| compound | symmetry | case | theory | remark | result | experiment |
|---|---|---|---|---|---|---|
| V2MnCoAs2 | R3m, No. 160 | biaxially strained by -4.5% in the (11-20) plane | DFT (PBE) | - | volume 13.3 Å³ per atom | - |
| LaYRu6Sn4 | P6/mmm, No. 191 | - | vdW-DF2 | doubtful | net moment 0.21 μB per atom | - |
| Cd4ZnTe5 | Imm2 | -3% biaxial strain in the (001) plane, other dimensions held | vdW-DF-C09 | - | energy relative to the unstrained cell 19.05 meV/atom; mean in-plane stress, positive in tension -3.179 GPa | - |
| wurtzite ZnO | P63mc, No. 186 | biaxially strained by -0.8% in the (0001) plane | Tersoff (force field) | without LO-TO splitting | top optical phonon 671 cm⁻¹ | ZnO (P63mc): highest zone-centre phonon 552 cm⁻¹ (the silent B1 mode, at 10 K, by inelastic neutron scattering, on a single crystal) |
| MoOS | F-43m | +5.4% shear strain between [001] and [110] | DFT-LDA | - | largest spin moment on one atom 1.611 μB | - |
| TaGe | P63/mmc | - | r2SCAN meta-GGA | doubtful | mean Fermi velocity 3.892 10⁵ m/s | - |
| willemite-II Si3N4 | - | - | DFT (PBE) | - | static permittivity 9.4 | Si3N4 (phase not stated): static permittivity 7.4 |
| GaB5N4P2 | Amm2 | at 1 GPa | PBE+D3(BJ) | - | longest distance from N to its first shell of neighbours 1.589 Å; change in volume -3.097 % | - |
| Fe | Fm-3m, No. 225 | - | SCAN | doubtful | elastic constant C44 285.8 GPa; Poisson's ratio (Hill average) 0.264; longitudinal speed of sound in a polycrystal 7.986 km/s; transverse speed of sound in a polycrystal 4.520 km/s; elastic Debye temperature 699.2 K | Fe (Im-3m): longitudinal speed of sound 5960 m/s, Debye temperature 453 K (calorimetric, heat capacity Debye fit); Fe (phase not stated): transverse speed of sound 3240 m/s (Armco iron (commercially pure)); Fe (α): Poisson's ratio 0.29 (298 K, isotropic solid) |
| antifluorite K2Te | - | - | DFT-LDA | - | volume 41.5 Å³ per atom | volume 46.50 Å³/atom (diffraction) |
| ordered AlAs0.5Sb0.5 | R3m, No. 160 | biaxially strained by +1.6% in the (10-10) plane | DFT (PBEsol) | - | energy relative to the unstrained cell 4.834 meV/atom; mean in-plane stress, positive in tension 1.862 GPa | - |
| ordered InSe0.5S0.5 | - | 2D sheet, strained +2.4% along both in-plane axes | HSE06 hybrid DFT | doubtful | electron affinity 4.38 eV | - |
| ordered Ge0.5Si0.5O2 | P21/c, No. 14 | +1.5% strain applied along the [001] axis | r2SCAN meta-GGA | - | longest distance from Ge to its first shell of neighbours 1.893 Å; mean transverse strain -0.402 % | - |
| 2H-AlN | - | +1.12% shear deformation between [1-100] and [0001] | DFT (PBEsol) | - | calculated smallest direct gap 4.105 eV | unstrained AlN (wurtzite, P63mc): band gap 6.2 eV (300 K, direct) |
| Na2MnCl4 | Pbam, No. 55 | - | DFT (PBE) | - | lattice constant a 6.967 Å; lattice constant b 12.05 Å; lattice constant c 3.872 Å; density 2.480 g/cm³; mean distance to the nearest neighbour 2.621 Å; shortest distance from Mn to its first shell of neighbours 2.498 Å | a = 6.93, b = 11.86, c = 3.86 Å (diffraction, on the paper's own axes), density 2.53 g/cm³ (Sr2PbO4 type, single crystal, flotation in toluene) |
| PdNi6Al | P4/mmm | +0.8% biaxial strain in the (001) plane | PET-OMat-S (machine-learned potential) | - | volume 11.7 Å³ per atom | - |
| Ta3W2Cr3N4 | P4mm | - | DFT-LDA | - | calculated band gap 0.00 eV | - |
| Si2CGe | Pmn21, No. 31 | - | PET-MAD-S 1.6 (machine-learned potential) | - | volume 14.7 Å³ per atom | - |
| ordered Hf0.5Zr0.5 | Cm, No. 8 | - | PET-MAD-S 1.6 (machine-learned potential) | - | bulk modulus 85 GPa | - |
| Na2NdCrSb2 | C2/m | - | DFT (PBE) | - | lattice constant a 16.83 Å; lattice constant b 6.754 Å; lattice constant c 7.042 Å; β of the conventional cell 114.7 ° | - |
| Ga2SbI | P3m1, No. 156 | - | rev-vdW-DF2 | - | calculated band gap 0.00 eV | - |
| CdInAlO4 | R3m | - | DFT-LDA | - | calculated band gap 0.98 eV | - |
| VFeBr6 | - | 2D sheet, strained +1.6% along both in-plane axes | HSEsol | not the ground state | largest spin moment on one atom 4.015 μB | - |
| ordered BaNb0.5Ta0.5O3 | P4/mmm, No. 123 | - | DFT (PBE) | - | density 7.649 g/cm³; mean distance to the nearest neighbour 2.216 Å; lattice constant a 4.118 Å; lattice constant c 8.250 Å; mean distance from the Nb site to its 6 nearest neighbours 2.072 Å | - |
| Zn4SSe3 | Pmm2 | - | r2SCAN meta-GGA | doubtful: the gap is so narrow that the bands may be crossed or inverted | calculated band gap 0.12 eV | - |
| Nb3ZrO8 | Pmm2, No. 25 | - | DFT (PBE) | doubtful: it includes the strain energy of another functional's geometry | energy of formation -2.58 eV per atom | - |
| NaLaRu2O6 | I-42m, No. 121 | +1.6% (001) biaxial strain, out-of-plane dimension fixed | DFT (PBE) | - | largest spin moment on one atom 1.078 μB; energy relative to the unstrained cell 6.386 meV/atom; mean in-plane stress, positive in tension 5.432 GPa | - |
| HfTaC | P3m1 | - | r2SCAN meta-GGA | without LO-TO splitting | top optical phonon 600 cm⁻¹ | - |
| K2PdCl4 | I4/mmm, No. 139 | - | MACE-MPA-0 (machine-learned potential) | - | volume 28.1 Å³ per atom | K2PdCl4 (P4/mmm): volume 28.77 Å³/atom (diffraction) |
| Ca2TiRuO6 | P4/mmm | - | PET-OMat-S (machine-learned potential) | without LO-TO splitting | top optical phonon 804 cm⁻¹ | - |
| Hg2SSe | P3m1 | -2.25% biaxial strain in the (0001) plane | DFT (PBE) | - | volume 28.1 Å³ per atom | - |
| ordered MgHf0.5Zr0.5O3 | P4/mmm, No. 123 | - | DFT (PBEsol) | - | mean electron mass 0.24 electron masses | - |